DFT results

Ge3SiC2 (space group P3m1) by r²SCAN+SOC (remark: doubtful: it includes the strain energy of another functional's geometry) → enthalpy of formation 0.38 eV atom⁻¹
GaNbO4 (gallium orthoniobate) (space group Cmmm), pressure: 15 GPa by DFT (PBEsol) → mean atomic volume 10.2 Å^3/atom [experiment: GaNbO4 (C2) at ambient pressure: volume = 12.59 Å³/atom (diffraction)]